Simulation summary

SG4 run on SnPbSe2 [P-1], neutral Pb vacancy (VPb), 32-atom host supercell, chemical potentials taken from the elemental phases (remark: doubtful: it includes the strain energy of another functional's geometry) finished: E_f = 1.39 eV
r²SCAN run on Al2Ga2PAs2Sb [P1] finished: enthalpy of formation = -0.46 eV per atom
r²SCAN run on fluorite-type In2Pt, vanadium replacing Pt, 1/8 substitution finished: ΔE_sub = 2.99 eV
HSE06 run on Bi12SnO20 [I23] finished: calculated maximum gap around the Fermi energy = 3.638 eV, calculated highest occupied to lowest unoccupied eigenvalue gap = 3.638 eV; vs measured: band gap 2.86 eV (powder, 295 K, diffuse reflectance)
r²SCAN run on Ca2MgS3 [Immm], (001) surface, 11.6 Å film finished: E_vac − E_VBM = 4.47 eV
HSE06+D3(BJ) run on TiZr2S4Se2 [Cm], 2D slab, 2-layer stack (remark: doubtful) finished: electron affinity χ = 5.20 eV
PBEsol run on BiPtBa [P-6m2], K replacing Ba (KBa), 1/8 substitution finished: DOS near E_F (about ±0.4 eV) = 0.615 states/eV per atom
r²SCAN run on RuW2Ta3 (110) [P4/mmm], slab thickness = 9.0 Å finished: workfunction = 4.71 eV
TASK run on GeBi4Te7 [P-3m1] finished: calculated maximum gap around the Fermi energy = 1.114 eV, calculated highest occupied to lowest unoccupied eigenvalue gap = 1.114 eV; vs measured: band gap 0.22 eV (0 K, intrinsic conductivity against temperature)
HSE06 run on SnIn [P-6m2], Pb replacing In (PbIn), 1/18 substitution (remark: doubtful) finished: DOS near E_F (about ±0.4 eV) = 0.442 states/eV per atom
HISS run on TaW3Mo4 [Pmmm], neutral Ta vacancy, 32-atom cell finished: DOS near E_F (about ±0.4 eV) = 0.401 states/eV per atom
rMS-RPBEl run on CuRuYLa, film, in (110) orientation,, approximately 7 Å thick finished: workfunction = 3.00 eV
PBEsol run on FeMnAs [P-62m] finished: magnetic moment per atom = 1.40 μ_B/atom
PBEsol run on Ni6PtPd3 [Pm] finished: magnetic moment per atom = 0.54 μ_B/atom
HSE06 run on Zn5Hg3S4Te4 [Pm] (remark: doubtful) finished: calculated maximum gap around the Fermi energy = 0.330 eV
PBEsol run on elpasolite UNaCs2Cl6 finished: magnetic moment per atom = 0.30 μ_B/atom